{"compound": "Ge3PbSe4", "space_group": "Cm", "system": "+1% isotropic strain within the (010) plane", "method": "PBEsol", "remark": "doubtful: the gap is so narrow that the bands may be crossed or inverted", "calculated smallest direct gap [eV]": 0.153}
{"compound": "Al2O6ScY", "space_group": "P-3m1", "system": "pressurized to 5 GPa", "method": "HSE06", "calculated smallest direct gap [eV]": 5.980}
{"compound": "Sr2AlBiO6", "space_group": "Fm-3m", "system": "at 9 GPa", "method": "r2SCAN", "remark": "doubtful", "calculated smallest direct gap [eV]": 1.335}
{"compound": "perovskite-type rubidium niobate", "space_group": "Amm2", "system": "uniaxial ε_[001] = +2.4%, ε⊥ = 0", "method": "GW (G0W0 from PBE)", "calculated smallest direct gap [eV]": 4.627}
{"compound": "zinc-blende BP", "space_group": "F-43m", "experiment": "BP (F-43m): smallest direct gap = 4.25 eV (film, photo- and electroreflectance)", "method": "HSE06@PBE", "calculated smallest direct gap [eV]": 4.333}
{"compound": "ordered AlP0.875As0.125", "space_group": "Pmm2", "system": "-1% strain applied along the [010] axis", "method": "PBE0@PBE", "calculated smallest direct gap [eV]": 2.893}
{"compound": "La2PbS4", "space_group": "I-42d", "method": "PBE0@PBE", "calculated smallest direct gap [eV]": 4.088}
{"compound": "MgZnW2O8", "space_group": "P2", "system": "+0.5% uniaxial strain along [001]", "method": "PBEsol", "calculated smallest direct gap [eV]": 3.127}
{"compound": "Ag3Cl4Li", "space_group": "P-43m", "system": "-3% isotropic strain within the (001) plane", "method": "HSE06", "calculated smallest direct gap [eV]": 3.405}
{"compound": "ordered Ga0.5Al0.5N", "space_group": "P3m1", "system": "+2.4% isotropic strain within the (0001) plane", "method": "GW (G0W0 from PBE)", "calculated smallest direct gap [eV]": 3.899}
{"compound": "IF3 (iodine(III) fluoride)", "space_group": "Cmc21", "system": "+1.5% [001]/[010] shear strain", "method": "HSE06@PBE", "calculated smallest direct gap [eV]": 3.303}
{"compound": "LiF (lithium fluoride)", "space_group": "Pm-3m", "system": "pressurized to 6 GPa", "experiment": "LiF (Fm-3m) at ambient pressure: band gap = 14.2 eV (bulk)", "method": "PBE", "calculated smallest direct gap [eV]": 9.265}